{"formula": "WSiC₂", "sg": "P3m1", "xc": "GGA-PBE", "density of states within about 0.4 eV of the Fermi level [states/eV per atom]": 0.342}
{"formula": "Sb₂Se₂Te", "sg": "R3m", "case": "2D sheet, 3 layers", "xc": "PBE+D3(BJ)", "mean distance to the nearest neighbour [Å]": 2.909, "height between the outermost atoms [Å]": 26.22, "mean spacing of the layers [Å]": 9.633}
{"formula": "ecandrewsite (zinc metatitanate)", "case": "(0001) slab, 13.8 Å film", "xc": "PBE+U", "remark": "doubtful: it includes the strain energy of another functional's geometry", "surface energy [J/m2]": 0.8}
{"formula": "zinc-blende GaAs", "sg": "F-43m", "case": "(110) surface, 18.1 Å film", "xc": "PW91", "remark": "doubtful: it includes the strain energy of another functional's geometry", "surface energy [J/m2]": 0.6, "measured": "surface energy = 0.76 J/m² ((110) face, fracture surface energy)"}
{"formula": "Co₃NiGeSi₃", "sg": "R3", "case": "gallium-for-germanium substitution, 1 in 4", "xc": "r²SCAN+SOC", "remark": "doubtful: it includes the strain energy of another functional's geometry", "substitution energy [eV]": -0.7}
{"formula": "HfWN₂", "sg": "P6̄m2", "xc": "GGA-PBE", "density of states within about 0.2 eV of the Fermi level [states/eV per atom]": 0.174, "mean Fermi velocity [10⁵ m/s]": 2.661, "shear modulus (Hill average) [GPa]": 195.1, "Young's modulus (Hill average) [GPa]": 480.9, "elastic constant C11 [GPa]": 565.3, "elastic constant C12 [GPa]": 178.8}
{"formula": "MoW2O9", "sg": "P-3m1", "xc": "GGA-PBE", "remark": "doubtful", "hole mass (harmonic mean over directions) [m_e]": 1.699}
{"formula": "PbI2", "sg": "Cmce", "case": "sheet, 3 layers", "xc": "HSE06@PBE", "ionization energy [eV]": 6.6}
{"formula": "TlSe-type TlInTe2", "sg": "I4/mcm", "xc": "PET-OMat-S (machine-learned potential)", "volume [Å³/atom]": 35, "measured": "volume = 32.38 Å³/atom (diffraction)"}
{"formula": "ordered Zr₀.₅Ti₀.₅O₂", "case": "(100) surface slab, about 8 Å thick, with Se for the outermost O", "xc": "GGA-PBE", "ionization energy [eV]": 7.0}
{"formula": "InAlO₃(100)", "sg": "C2/m", "case": "6.3 Å film", "xc": "GGA-PBE", "ionization energy [eV]": 6.8}
{"formula": "Hf₂ZrS₄Se₂", "sg": "C2/m", "xc": "r²SCAN", "hole mass (harmonic mean over directions) [m_e]": 0.715}
{"formula": "Al₅GaNP₂As₃", "sg": "Cm", "xc": "r²SCAN", "density [g/cm³]": 3.539, "mean distance to the nearest neighbour [Å]": 2.235, "lattice constant a [Å]": 14.14, "lattice constant b [Å]": 3.843, "lattice constant c [Å]": 9.077, "β of the conventional cell [°]": 105.9}
{"formula": "lithium calcium orthosilicate(100)", "sg": "I4̄2m", "case": "12.6 Å film", "xc": "SCAN", "remark": "doubtful: the cell may not be fully relaxed", "ionization energy [eV]": 7.2}
{"formula": "MnP-type nickel monogermanide(001)", "case": "11.5 Å film", "xc": "r²SCAN", "density of states within about 0.2 eV of the Fermi level [states/eV per atom]": 0.426}
{"formula": "TaNb3S8", "sg": "Cmmm", "xc": "PET-MAD-S 1.6 (machine-learned potential)", "volume [Å³/atom]": 20}
{"formula": "Pb₃Sn₂Se₃S₂", "sg": "Cm", "xc": "PET-OMat-S (machine-learned potential)", "shear modulus (Hill average) [GPa]": 15.69, "Young's modulus (Hill average) [GPa]": 41.12, "highest zone-centre vibration of the computed cell [cm⁻¹]": 190.0, "energy of mixing from Pb3Sn2S5 and Pb3Sn2Se5 in the C2/m structure [meV/atom]": 4.481, "Poisson's ratio (Hill average)": 0.311, "longitudinal speed of sound in a polycrystal [km/s]": 2.894}
{"formula": "ordered Ge₀.₅Si₀.₅O₂", "sg": "P4̄2₁m", "case": "antimony-for-silicon substitution, 1 in 4", "xc": "GGA-PBE", "lattice constant a [Å]": 4.482, "lattice constant c [Å]": 5.788, "mean distance from the doped site to its 6 nearest neighbours [Å]": 2.032, "change in volume per atom [%]": 8.509}
{"formula": "Ba₂S₃(110)", "sg": "I4₁md", "case": "6.5 Å film", "xc": "GGA-PBE", "electron affinity [eV]": 2.3}
{"formula": "PdNiGe₂", "sg": "Pmc2₁", "xc": "GGA-PBEsol", "volume [Å³/atom]": 14}
{"formula": "ordered Si₀.₅Sn₀.₅(100)", "sg": "Pmm2", "case": "10.7 Å film, hydrogen-capped", "xc": "PET-OMat-S (machine-learned potential)", "surface energy relative to the bulk and H2 molecules [J/m²]": 0.140}
{"formula": "KNaNb2O6", "sg": "R3", "xc": "SevenNet-0+D3(BJ) (machine-learned potential)", "volume [Å³/atom]": 14}
{"formula": "epsilon-Cu3Sn", "sg": "Pmmn", "case": "(100) surface, 6.4 Å film", "xc": "PET-OMAD-S (machine-learned potential)", "surface energy [J/m2]": 1.0}
{"formula": "Fe₂Co₃Ag₃", "sg": "P4mm", "xc": "EAM (force field)", "bulk modulus [GPa]": 138}